GW (G0W0@r2SCAN) run on Cd3BeS4 in P63mc, No. 186, start: r²SCAN finished: theoretical electronic band gap = 3.07 eV
r2SCAN+rVV10 run on elpasolite cesium sodium indium chloride finished: theoretical electronic band gap = 3.77 eV; vs experiment: optical gap 4.9 eV (powder, UV-vis absorption)
HSE06 run on LuYCu2Te4 in P2/m finished: theoretical electronic band gap = 0.64 eV
HSE06 run on Ag2ScInS4 in P3m1 finished: theoretical electronic band gap = 2.23 eV